DFT results

Na2HgGeS4 (I-42m) was studied in PBEsol, where its bulk modulus B equals 39 GPa.
GaSeS (P1) was studied in PBEsol, where its bulk modulus B equals 26 GPa.
Within PET-MAD-S 1.6 (machine-learned potential), KCd2F5 (Immm) is found to have a bulk modulus B of 65 GPa.
Within MACE-MPA-0 (machine-learned potential), Y9In3O2 (P-3m1) is found to have a bulk modulus B of 63 GPa.
TaCo3Al2 (P4/mmm) was studied in MACE-MPA-0 (machine-learned potential), where its bulk modulus B equals 196 GPa.
Mg3ZnSe2Te2 (Pmm2) was studied in PET-OMAD-S (machine-learned potential), where its bulk modulus B equals 42 GPa.
Within SevenNet-0 (machine-learned potential), TiMoTaO6 (P-31c) is found to have a bulk modulus B of 164 GPa.
Li2TiI6 (P-31m) was studied in PET-OMAD-S+D3(BJ) (machine-learned potential), where its bulk modulus B equals 23 GPa.
FeMn2Si2 (Immm) was studied in r²SCAN, where its bulk modulus B equals 138 GPa.
Within SOGGA, IrRe3 (Pm-3m) is found to have a bulk modulus B of 417 GPa.
Within MACE-MPA-0 (machine-learned potential), Ba3Bi4O9 (R32) is found to have a bulk modulus B of 29 GPa.
rock-salt NbC (Fm-3m) was studied in PBEsol, where its bulk modulus B equals 322 GPa. Experiment gives NbC (Fm-3m) a bulk modulus of 300 GPa (room-temperature experiment of Brown et al. 1966).
Within PBEsol+D3(BJ), RbMgAs (P4/nmm) is found to have a bulk modulus B of 33 GPa.
Within PET-OMat-S (machine-learned potential), Li3BiSe4 (I-42m) is found to have a bulk modulus B of 24 GPa.
Within SevenNet-0 (machine-learned potential), Sc6IrCo5 (Cmmm) is found to have a bulk modulus B of 149 GPa.
Within r²SCAN, YFeTl5 (I4/mmm) is found to have a bulk modulus B of 54 GPa.